According to PBE, wurtzite GaN in P63mc (-0.75% biaxial strain in the (0001) plane) has a volume of 11.7 Å³ per atom. Experimentally, unstrained GaN (P63mc) has a volume of 11.52 Å³/atom (diffraction).
According to LDA, bcc Au has a volume of 16.6 Å³ per atom. In experiments on Au (Fm-3m), the volume is 16.88 Å³/atom (293 K, diffraction).